Simulation summary

With r²SCAN, we obtain for coesite (silica) a lattice constant a of 7.149 Å, a lattice constant b of 12.40 Å, a lattice constant c of 7.137 Å, a density of 2.899 g/cm³, a mean distance to the nearest neighbour of 1.611 Å and a β of the conventional cell of 119.5 °. When it is measured, a = 7.143, c = 12.36 Å (coesite, 296 K, monoclinic setting with gamma = 120 deg, X-ray diffraction, on the paper's own axes) and the density is 2270 kg/m³, or 2.27 g/cm³ (α tridymite).

Calculations on TaWS2Te2 in P3m1, trigonal ((0001) biaxial strain, ε = -3.6%) with r²SCAN+D3(BJ) yield a lattice constant a of 3.260 Å, a lattice constant c of 27.15 Å, a density of 9.092 g/cm³, a mean distance to the nearest neighbour of 2.572 Å, a shortest distance from S to its first shell of neighbours of 2.405 Å and a longest distance from S to its first shell of neighbours of 2.426 Å.

Calculations on nickel molybdate in Cmcm, orthorhombic (parallel spin alignment) with GGA-PBEsol yield a lattice constant a of 5.638 Å, a lattice constant b of 8.492 Å, a lattice constant c of 6.142 Å, a density of 4.939 g/cm³ and a mean distance to the nearest neighbour of 1.807 Å.

With r²SCAN, we obtain for TaNb3B4 in Pm-3m, cubic a lattice constant a of 4.602 Å, a density of 8.567 g/cm³, a mean distance to the nearest neighbour of 2.301 Å, a shortest distance from B to its first shell of neighbours of 2.301 Å and a longest distance from B to its first shell of neighbours of 2.301 Å.

Calculations on MgTiIrGa in F-43m, cubic with HSE yield a lattice constant a of 6.190 Å, a density of 9.357 g/cm³ and a mean distance to the nearest neighbour of 2.680 Å.

Calculations on Ni5Ge2Si3 in P2/m, monoclinic (external pressure of 4.5 GPa) with r²SCAN yield a lattice constant a of 6.107 Å, a lattice constant b of 2.612 Å, a lattice constant c of 7.379 Å, a density of 7.382 g/cm³, a mean distance to the nearest neighbour of 2.375 Å and a mean distance from the Ni site to its 12 nearest neighbours of 2.562 Å.

With HSE06+D3, we obtain for strontium hexafluoroaurate in P-4m2, tetragonal a lattice constant a of 6.108 Å, a lattice constant c of 6.790 Å, a density of 4.650 g/cm³ and a mean distance to the nearest neighbour of 1.950 Å.

With r²SCAN, we obtain for Sc4ZrO in C2/c, monoclinic (+3% strain applied along the [100] axis) a lattice constant a of 14.76 Å, a lattice constant b of 5.656 Å, a lattice constant c of 6.048 Å, a density of 3.923 g/cm³, a mean distance to the nearest neighbour of 2.408 Å and a shortest distance from Sc to its first shell of neighbours of 2.219 Å.

Calculations on AuCd-type MoIr with r²SCAN yield a lattice constant a of 4.426 Å, a lattice constant b of 2.759 Å, a lattice constant c of 4.824 Å, a density of 16.24 g/cm³ and a mean distance to the nearest neighbour of 2.712 Å. Measurements on MoIr (Pmma) find a = 4.429, b = 2.752, c = 4.804 Å (polycrystal, X-ray powder diffraction, on the paper's own axes).

With GGA-PBEsol, we obtain for calcium hexafluorotitanate in R-3, rhombohedral a lattice constant a of 5.767 Å, a lattice constant c of 14.27 Å, a density of 2.447 g/cm³ and a mean distance to the nearest neighbour of 1.920 Å.

With r²SCAN, we obtain for PtPdGeSi in Pm, monoclinic (+1% strain applied along the [001] axis) a lattice constant a of 5.708 Å, a lattice constant b of 3.557 Å, a lattice constant c of 6.175 Å, a density of 10.65 g/cm³, a mean distance to the nearest neighbour of 2.462 Å and a shortest distance from Pt to its first shell of neighbours of 2.400 Å.

Calculations on C10H6O6 in C2/c, monoclinic (external pressure of 3 GPa) with r²SCAN+D3(BJ) yield a lattice constant a of 12.27 Å, a lattice constant b of 6.389 Å, a lattice constant c of 9.764 Å, a density of 1.953 g/cm³, a mean distance to the nearest neighbour of 1.172 Å and a shortest distance from O to its first shell of neighbours of 1.016 Å. In the lab, C10H6O6 (C2/c) shows a = 13.226, b = 6.747, c = 10.358 Å (296 K, X-ray diffraction, on the paper's own axes).

Calculations on Al6Si5 in R-3c, rhombohedral (external pressure of 5 GPa) with HSE yield a lattice constant a of 11.05 Å, a lattice constant c of 11.30 Å, a density of 2.522 g/cm³, a mean distance to the nearest neighbour of 2.413 Å, a shortest distance from Si to its first shell of neighbours of 2.341 Å and a longest distance from Si to its first shell of neighbours of 2.551 Å.

Calculations on Co5CuAl4 in P4/mmm, tetragonal (external pressure of 2.5 GPa) with r²SCAN yield a lattice constant a of 2.830 Å, a lattice constant c of 13.91 Å, a density of 6.946 g/cm³, a mean distance to the nearest neighbour of 2.432 Å, a shortest distance from Al to its first shell of neighbours of 2.426 Å and a longest distance from Al to its first shell of neighbours of 2.830 Å.

With HSE06+D3, we obtain for Bi4Te4SeS in P2/m, monoclinic a lattice constant a of 7.385 Å, a lattice constant b of 4.262 Å, a lattice constant c of 10.47 Å, a density of 7.549 g/cm³, a mean distance to the nearest neighbour of 3.020 Å and a β of the conventional cell of 103.5 °.

Calculations on Hg2Be3Se3Te2 in Cm, monoclinic (+1% strain applied along the [010] axis) with HSE yield a lattice constant a of 13.38 Å, a lattice constant b of 4.036 Å, a lattice constant c of 9.958 Å, a density of 6.475 g/cm³, a mean distance to the nearest neighbour of 2.370 Å and a shortest distance from Be to its first shell of neighbours of 2.206 Å.

Calculations on InGa4Al2Sb7 in R3m, rhombohedral ((0001) biaxial strain, ε = -3%) with r²SCAN yield a lattice constant a of 4.260 Å, a lattice constant c of 76.45 Å, a density of 5.390 g/cm³, a mean distance to the nearest neighbour of 2.636 Å, a shortest distance from In to its first shell of neighbours of 2.727 Å and a longest distance from In to its first shell of neighbours of 2.816 Å.

Calculations on RhNiCuPt2 in P3m1, trigonal (external pressure of 3 GPa) with GGA-PBEsol yield a lattice constant a of 4.035 Å, a lattice constant c of 4.980 Å, a density of 14.55 g/cm³, a mean distance to the nearest neighbour of 2.438 Å and a mean distance from the Pt site to its first shell of neighbours of 2.595 Å.

With HSE06+D3, we obtain for C5FeO5 in C2/c, monoclinic (external pressure of 2 GPa) a lattice constant a of 11.23 Å, a lattice constant b of 6.463 Å, a lattice constant c of 8.845 Å, a density of 2.136 g/cm³, a mean distance to the nearest neighbour of 1.201 Å and a shortest distance from C to its first shell of neighbours of 1.140 Å. In experiments on C5FeO5 (C2/c), a = 11.71, b = 6.8, c = 9.28 Å (X-ray diffraction, on the paper's own axes).

Calculations on Mn2V2Cr3Ru in Pmmm, orthorhombic with GGA-PBEsol (remark: doubtful) yield a lattice constant a of 2.871 Å, a lattice constant b of 4.087 Å, a lattice constant c of 8.055 Å, a density of 8.234 g/cm³ and a mean distance to the nearest neighbour of 2.449 Å.

With HSE06+D3, we obtain for xenon in Im-3m, cubic (external pressure of 1.5 GPa) a lattice constant a of 4.706 Å, a density of 4.184 g/cm³, a mean distance to the nearest neighbour of 4.076 Å, a shortest distance from Xe to its first shell of neighbours of 4.076 Å, a longest distance from Xe to its first shell of neighbours of 4.076 Å and a change in volume of -28.46 %. As measured, Xe (fcc, Fm-3m) at ambient pressure has a density of 3560 kg/m³.

Calculations on Ti4Ag3AuZn8 in I4/mmm with GGA-PBEsol yield a lattice constant a of 7.961 Å, a lattice constant c of 7.712 Å, a density of 8.392 g/cm³ and a mean distance to the nearest neighbour of 2.760 Å.

Calculations on strontium zirconate in Cmcm, orthorhombic (external pressure of 5 GPa) with r²SCAN yield a lattice constant a of 8.093 Å, a lattice constant b of 8.208 Å, a lattice constant c of 8.165 Å, a density of 5.555 g/cm³, a mean distance to the nearest neighbour of 2.177 Å and a shortest distance from Zr to its first shell of neighbours of 2.079 Å. Measurements on SrZrO3 (Pnma) at ambient pressure find a density of 5.48 g/cm³.

With r²SCAN, we obtain for Y3C2 in R-3m (at 1.5 GPa) a lattice constant a of 3.610 Å, a lattice constant c of 27.80 Å, a density of 4.617 g/cm³, a mean distance to the nearest neighbour of 2.425 Å, a shortest distance from C to its first shell of neighbours of 2.376 Å and a longest distance from C to its first shell of neighbours of 2.621 Å.